Calculated properties

According to HSE06, a tin substitutional on indium (next to 1 As and 3 Sb) in In$_{2}$Al$_{4}$AsSb$_{5}$ (space group P1) (1 in 4) (remark: doubtful: it includes the strain energy of another functional's geometry) has a substitution energy E$_{sub}$ of 1.13 eV.

According to HSE06, As substituting for Nb in LaNbO4 (space group I41/a) (1 in 10) has a substitution energy E$_{sub}$ of 4.76 eV.

In experiments on MgO2 (Pa-3), the optical gap is 4.41 eV (nanostructure, UV-Vis absorption). According to mBJ, an yttrium substitutional on magnesium in magnesium peroxide (space group Pa$\bar{3}$) (1 in 16) has a computed maximum bandgap in the neighbourhood of the Fermi energy of 4.801 eV and a computed E$_{LUMO}$ − E$_{HOMO}$ of 0.000 eV.

At the HSE06 level, a cadmium substitutional on gold in Ni$_{2}$AuSn$_{4}$ (space group R$\bar{3}$m) (1 in 4) shows a DOS within ~0.4 eV of E$_{F}$ of 0.314 states/eV per atom.

In experiments on Li3SbNi2O6 (C2/m), the ordered moment is 1.62 μB (for Ni, at a low temperature, by neutron diffraction, on a powder). At the r2SCAN+SOC level, Li$_{3}$SbNi$_{2}$O$_{6}$ (space group C2/m) shows a maximum atom-resolved spin moment of 1.638 Bohr magnetons and a largest single-atom μ$_{orb}$ (magnitude) of 0.078 Bohr magnetons.

At the r2SCAN+rVV10 level, a neutral vacancy on the chromium sublattice (site 2 of 2) in MoCrC$_{2}$ (space group P$\bar{3}$m1) (32-atom cell, from the pure elements) shows a formation enthalpy of 4.44 eV.

According to MACE-MPA-0 (machine-learned potential), the (11$\bar{2}$0) surface plane of BaLaNO (space group R3m) (7.5 Å film) has an E$_{surf}$ of 0.65 J m-2.

At the mTASK level, a nitrogen substitutional on oxygen (6-fold site) in Na$_{6}$S$_{2}$O$_{9}$ (space group I4/mmm) (1 in 18) shows a reflectivity at 589 nm of 2.791 %, a RI at 589 nm of 1.401, an imaginary part of the refractive index at 589 nm of 0.000, a RI at 193 nm of 1.492 and an imaginary part of the refractive index at 193 nm of 0.016.

According to r2SCAN, Si substituting for O (4-fold site) in GdTaO4 (space group P2/c) (1 in 16) has a computed maximum bandgap in the neighbourhood of the Fermi energy of 1.116 eV and a computed E$_{LUMO}$ − E$_{HOMO}$ of 1.100 eV.

According to LDA, SrPbCdO2Cl2 (space group Cm) has a computed maximum bandgap in the neighbourhood of the Fermi energy of 2.780 eV and a computed E$_{LUMO}$ − E$_{HOMO}$ of 2.780 eV.

According to PBEsol, a strontium substitutional on praseodymium in PrZn$_{3}$P$_{3}$ (space group P6$_{3}$/mmc) (1 in 6) has a lattice constant a of 3.979 Å, a unit-cell parameter c of 19.60 Å, a mean dopant–neighbour distance over the 6 closest atoms of 2.924 Å and a volumetric strain based on volume per atom of 0.417 %.

At the TASK level, the (001) surface plane of YFeF$_{6}$ (space group Fm$\bar{3}$m) (4.1 Å film) shows a net magnetic moment μ of 0.62 Bohr magnetons per atom.

At the LDA level, the (110) surface plane of CuIn$_{3}$ (space group P2$_{1}$/m) (10.6 Å film) shows a work function φ of 4.16 eV.

At the LDA level, a neutral Y interstitial in Mg2Y3 (space group P4/mmm) (40-atom cell, Y-rich) (remark: doubtful: it includes the strain energy of another functional's geometry) shows a formation enthalpy of 1.65 eV.

At the HSE06 level, the (11$\bar{2}$0) surface plane of SnGe$_{4}$S$_{2}$Se$_{3}$ (space group R3m) (3.9 Å film) shows an E$_{vac}$ − E$_{CBM}$ of 3.69 eV.

According to vdW-DF3-opt1, a neutral hydrogen interstitial defect in Pt$_{4}$S$_{4}$Se$_{3}$Te (space group P3m1) (36-atom cell, from the pure elements) (remark: doubtful: it includes the strain energy of another functional's geometry) has a formation enthalpy of 0.38 eV.

Experimentally, Pb0.8Sn0.2Te (alloy, Fm-3m) has a band gap of 0.21 eV (300 K, p-type, near-surface region, from extrapolation of capacitance curve, electrolyte capacitance-voltage). According to PBEsol, the (100) surface of Pb4SnTe5 (space group I4/mmm) (6.8 Å film) has a computed E$_{gap}$ of 0.00 eV.

At the r2SCAN+rVV10 level, the (10$\bar{1}$1) surface plane of Co$_{2}$AgSn$_{4}$ (space group R$\bar{3}$m) (7.1 Å film) shows a DOS within ~0.2 eV of E$_{F}$ of 0.631 states/eV per atom.

At the PBEsol level, the (010) surface plane of MgSn$_{5}$Te$_{6}$ (space group C2/m) (6.6 Å film) shows an E$_{surf}$ of 0.48 J m-2.

According to r2SCAN, a neutral vacancy on the yttrium sublattice (next to 3 Al, 1 Ga and 7 Y) in Y$_{8}$GaAl$_{2}$ (space group P$\bar{1}$) (33-atom cell, from the pure elements) has a formation enthalpy of 1.29 eV.

At the r2SCAN+D3(BJ) level, Cl substituting for Te (next to 3 Sn) in HfSnSe2Te2 (space group P3m1) (1 in 8) shows a lattice constant a of 3.900 Å, a unit-cell parameter c of 13.02 Å, a mean dopant–neighbour distance over the 3 closest atoms of 2.816 Å and a volumetric strain based on volume per atom of -0.684 %.

According to PET-OMat-S (machine-learned potential), a neutral vacancy on the indium sublattice (next to 1 As and 3 P) in In$_{3}$Ga$_{3}$P$_{2}$As$_{4}$ (space group P3m1) (48-atom cell, from the pure elements) has a formation enthalpy of 3.45 eV.

According to TASK, Mo substituting for Al in MgAl2O4 spinel (space group Fd-3m) (1 in 16) has a net spin magnetic moment per cell of 3.014 Bohr magnetons.

According to PBEsol, the (100) surface plane of CaBe2Ge2-type CeNi$_{2}$As$_{2}$ (6.3 Å film) has a DOS within ~0.2 eV of E$_{F}$ of 1.901 states/eV per atom.

At the vdW-DF-cx level, a (100)-oriented film of BaFeSi$_{3}$ (about 8 Å thick (on the ordered crystal's own axes), with Cu for the outermost Fe) shows a work function φ of 3.06 eV.

According to HSE06, a (100)-oriented film of Ca$_{3}$Mg$_{2}$Al$_{7}$ (about 14 Å thick (on the ordered crystal's own axes), with Sn for the outermost Al) (remark: doubtful: a label or description may not fit the structure that was computed) has a work function φ of 3.42 eV.

According to vdW-DF2, a manganese substitutional on magnesium in zinc-blende magnesium selenide (1 in 27) has a net spin magnetic moment per cell of 5 Bohr magnetons and a maximum atom-resolved spin moment of 4.259 Bohr magnetons.

At the PBEsol level, a neutral bromine-on-gold antisite defect in Cs$_{4}$AuBr$_{3}$ (space group Cmmm) (32-atom cell, from the pure elements) shows a formation enthalpy of -3.59 eV.

According to HSE06, a chlorine substitutional on sulfur (site 1 of 2) in cadmium(II) sulfide (space group Pmmn) (1 in 12) (remark: doubtful: it includes the strain energy of another functional's geometry) has a substitution energy E$_{sub}$ of 1.07 eV.

According to MGGAC, In$_{2}$Al$_{3}$Sb$_{5}$ (space group I$\bar{4}$m2) (remark: doubtful) has an electron effective mass of 0.30 m_0.

At the r2SCAN level, the (11$\bar{2}$0) surface plane of NbCrGaC (space group P6$_{3}$mc) (4.5 Å film) shows an E$_{surf}$ of 2.37 J m-2.

According to r2SCAN+D3(BJ)-ATM, Ca$_{2}$RuH$_{6}$ (space group Fm$\bar{3}$m) has a volume of 10.1 Å^3/atom.